First-principles data

Compound; Symmetry; Case; observed; Method; Largest spin moment on one atom [μB]
Na2AuCoO4; Pm; at 4 GPa; -; HSE06; 1.772
Fe4Co4SiGe3; P-1; -; -; HSE06; 2.994
sodium manganese fluoride (Na2MnF6); P-31m; spins alternating (11-20) planes; -; TM; 2.684
copper cobalt iodide (Cu2CoI4); Fmm2; -; -; LDA; 2.123
ZnCdMnNbO6; P1; spins alternating (001) planes; -; r2SCAN+rVV10; 3.376
cesium lead chromium chloride (Cs2PbCrCl6); Fm-3m; spins ferromagnetic; -; HSE06; 3.676
Ca-Sc-Ni compound Ca3Sc2Ni13; R-3m; -; -; PBE; 0.280
manganese oxide (Mn2O3); R-3; -; Mn2O3 (Pbca): ordered moment 3.1 μB (for Mn, 2 K, neutron powder diffraction); HSEsol; 3.517